{"compound": "Bi2SbTe", "space_group": "R-3m", "method": "r2SCAN meta-GGA", "remark": "doubtful: it includes the strain energy of another functional's geometry", "formation enthalpy [eV per atom]": 0.0}
{"compound": "Heusler Co₂FeGe", "space_group": "Fm3̄m, #225", "system": "arsenic substituting for iron, substitution level 1/8", "method": "MACE-MPA-0 (machine-learned potential)", "energy of substitution [eV]": 1.0}
{"compound": "Sn₃Pb₄S₇", "space_group": "C2, #5", "system": "silver substituting for lead (site 3 of 4), substitution level 1/8", "method": "DFT (PBEsol)", "cell length a [angstrom]": 7.055, "b [angstrom]": 28.79, "c-axis length [angstrom]": 4.064, "average distance from the impurity site to the 6 nearest atoms [angstrom]": 2.799, "atomic volume change ΔΩ/Ω0 [%]": -2.715}
{"compound": "InZnPd₂", "space_group": "Fm3̄m, #225", "system": "neutral zinc vacancy, supercell size: 32 atoms, reference: pure elements", "method": "r2SCAN meta-GGA", "defect formation energy [eV]": 1.3}
{"compound": "Ti4Mo3", "system": "(10-11) film, about 11 Å thick ({433} on the underlying cubic axes), with Nb for the outermost Ti", "method": "HSE06 hybrid DFT", "electronic density of states near the Fermi level (within about 0.2 eV) [states/eV per atom]": 0.939}
{"compound": "InClBr2", "space_group": "C2", "system": "sheet, 3 layers", "method": "r2SCAN+D3(BJ)", "electron affinity [eV]": 4.2}
{"compound": "Al₂Pt₇CaBa₂", "space_group": "C2/m, #12", "method": "HSE03", "electronic density of states near the Fermi level (within about 0.4 eV) [states/eV per atom]": 0.314}
{"compound": "RbY2TlS4", "space_group": "P-6m2", "method": "r2SCAN meta-GGA", "hole effective mass mh* harmonically averaged over directions [m_0]": 1.020}
{"compound": "2H-NbS2", "space_group": "P63/mmc", "system": "Ge substituting for S, 1 in 16", "method": "rVV10", "cell length a [angstrom]": 3.365, "c-axis length [angstrom]": 12.33, "average distance from the impurity site to the 3 nearest atoms [angstrom]": 2.620, "atomic volume change ΔΩ/Ω0 [%]": 0.755}
{"compound": "Nb₃TiC₃", "space_group": "R3m, #160", "system": "(112̄0) facet, 4.6 Å thick film", "method": "r2SCAN meta-GGA", "calculated band-gap energy [eV]": 0.0}
{"compound": "Ti4CoSn", "space_group": "P4/mcc", "method": "r2SCAN+rVV10", "electronic density of states near the Fermi level (within about 0.4 eV) [states/eV per atom]": 1.188}
{"compound": "Sr₂N₂Cl", "space_group": "C2/c, #15", "system": "(010) facet, 8.1 Å thick film", "method": "r2SCAN+SOC", "ionization energy [eV]": 1.8}
{"compound": "Zr₇Sc", "space_group": "Immm, #71", "system": "neutral oxygen interstitial, 24 atoms per supercell", "method": "HSE06 hybrid DFT", "electronic density of states near the Fermi level (within about 0.4 eV) [states/eV per atom]": 0.574}
{"compound": "AlZn₄", "space_group": "R3̄m, #166", "system": "(0001) facet, 10.9 Å thick film", "method": "DFT (PBEsol)", "E_vac − EF [eV]": 4.4}
{"compound": "Al5P2As3", "space_group": "C2", "system": "(100) surface, 4.4 Å film", "method": "vdW-DF-cx", "ionization energy [eV]": 4.9}
{"compound": "RuSn2", "space_group": "I4/mcm", "system": "Mg substituting for Sn, 1 in 16", "method": "optB88-vdW", "remark": "doubtful: it includes the strain energy of another functional's geometry", "energy of substitution [eV]": -0.2}
{"compound": "anti-CdI2-type Ti2O", "space_group": "P-3m1", "method": "DFT-LDA", "electronic density of states near the Fermi level (within about 0.4 eV) [states/eV per atom]": 0.432}
{"compound": "FeTaB", "space_group": "P6̄2m, #189", "system": "(101̄0) facet, 5.1 Å thick film", "method": "HSE06 hybrid DFT", "remark": "doubtful", "E_vac − EF [eV]": 3.9}
{"compound": "Sr2TaO4", "space_group": "I4/mmm", "system": "(100) surface, 8.0 Å film", "method": "r2SCAN+D3(BJ)-ATM", "surface formation energy [J m-2]": 1.1}
{"compound": "modified spinel Mg₂SiO₄", "system": "gallium substituting for silicon, substitution level 1/4", "method": "HSEsol", "calculated largest energy gap near the Fermi level [eV]": 4.470, "calculated energy gap between occupied and unoccupied states [eV]": 1.583, "net spin magnetic moment per cell [Bohr magnetons]": 1, "maximum spin magnetic moment on a single atom [Bohr magnetons]": 0.659, "experiment": "undoped Mg2SiO4 (Pnma): optical gap = 8.4 eV (optical absorption and reflectivity)"}
{"compound": "Au₂Nb₃", "space_group": "I4/mmm, #139", "system": "lutetium substituting for niobium (next to 5 Au and 9 Nb), substitution level 1/15", "method": "r2SCAN meta-GGA", "electronic density of states near the Fermi level (within about 0.4 eV) [states/eV per atom]": 0.654}
{"compound": "Ir₄Cr", "space_group": "I4/m, #87", "system": "(001) facet, 3.8 Å thick film", "method": "LDA+SOC", "calculated band-gap energy [eV]": 0.0}
{"compound": "MoW₄Ta₂", "space_group": "Cm, #8", "system": "(010) facet, 9.0 Å thick film", "method": "HSE06 hybrid DFT", "remark": "doubtful: it includes the strain energy of another functional's geometry", "surface formation energy [J m-2]": 3.4}
{"compound": "InCu₃Ba", "space_group": "I4mm, #107", "method": "r2SCAN meta-GGA", "formation enthalpy [eV per atom]": 0.0}
{"compound": "Ga3AlNP3", "space_group": "P3m1", "system": "neutral Al-on-Ga antisite (next to 3 N and 1 P), 32-atom cell, from the pure elements", "method": "r2SCAN meta-GGA", "defect formation energy [eV]": -1.2}
{"compound": "Al₃Ga₂P₃Sb₂", "space_group": "Cm, #8", "system": "bismuth substituting for antimony (site 2 of 2), substitution level 1/6", "method": "r2SCAN meta-GGA", "cell length a [angstrom]": 13.49, "b [angstrom]": 4.062, "c-axis length [angstrom]": 9.955, "average distance from the impurity site to the 4 nearest atoms [angstrom]": 2.673, "atomic volume change ΔΩ/Ω0 [%]": 0.512}
{"compound": "ordered Mg₀.₅Zn₀.₅Te", "space_group": "Pna2₁, #33", "system": "(010) facet, 8.9 Å thick film", "method": "r2SCAN meta-GGA", "ionization energy [eV]": 5.9}
{"compound": "ReBe₂", "system": "(101̄0)-oriented film, thickness ≈ 11 Å, Zn substituted for the outermost Be", "method": "DFT (PBEsol)", "E_vac − EF [eV]": 4.6}
{"compound": "Sn₂Cu₃Ni₃", "space_group": "Pmmm, #47", "system": "neutral tin-on-nickel antisite (next to 4 Cu, 4 Ni and 4 Sn), supercell size: 32 atoms, reference: pure elements", "method": "r2SCAN+rVV10", "defect formation energy [eV]": 1.5}
{"compound": "Pt₂SnSe₆", "space_group": "P3̄1m, #162", "method": "mBEEF", "calculated band-gap energy [eV]": 1.1}
{"compound": "CuRuYLa", "space_group": "F4̄3m, #216", "system": "(110) facet, 12.2 Å thick film", "method": "r2SCAN+SOC", "remark": "doubtful: it includes the strain energy of another functional's geometry", "surface formation energy [J m-2]": 1.0}
{"compound": "tetragonal NbKO₃", "system": "cobalt substituting for niobium, Co doping level: 25%", "method": "AM05", "net spin magnetic moment per cell [Bohr magnetons]": 2, "maximum spin magnetic moment on a single atom [Bohr magnetons]": 1.054}